Computed values

BrMg4SbTe2 (I-42m, No. 121)
functional: r²SCAN+rVV10
compression modulus: 33 GPa

cubic Laves phase CaPt2
functional: r2SCAN
compression modulus: 148 GPa

CaInScSe6Te (C2, No. 5)
functional: r2SCAN
compression modulus: 34 GPa

GeLa2Te (R-3m, No. 166)
functional: r2SCAN
compression modulus: 55 GPa

ordered W0.5Mo0.5Te2 (P-6m2, No. 187)
functional: r²SCAN+rVV10
compression modulus: 40 GPa

ordered Na2BaMg0.75Zn0.25P2O8 (P-1, No. 2)
functional: r2SCAN
compression modulus: 89 GPa

Cl8Na7Tl (P4/mmm, No. 123)
functional: r²SCAN+rVV10
compression modulus: 28 GPa

O4TaTl (P2/c, No. 13)
functional: r2SCAN
compression modulus: 156 GPa

nickel chromite (NiCr2O4) (R-3m, No. 166)
functional: r²SCAN+U
compression modulus: 195 GPa
experimental value: NiCr2O4 (I41/amd): bulk modulus = 183 GPa (powder, 300 K, synchrotron XRD in helium-loaded diamond-anvil cell)

NbRu2Y (Fm-3m, No. 225)
functional: r2SCAN
compression modulus: 180 GPa

AgBa2BiO6 (Fm-3m, No. 225)
functional: r2SCAN
compression modulus: 119 GPa

Hf8Tl2Al2N5 (P-3m1)
functional: r2SCAN
compression modulus: 154 GPa

Hf2O6Zr (P21/c, No. 14)
functional: r2SCAN
compression modulus: 200 GPa

Na2Zr9C6O6 (C2/m)
functional: r2SCAN
compression modulus: 126 GPa

Ac2MgN4Si (P21/m, No. 11)
functional: r²SCAN+rVV10
compression modulus: 138 GPa

barium fluorosilicate (BaSiF6) (R-3m, No. 166)
functional: r²SCAN+rVV10
compression modulus: 68 GPa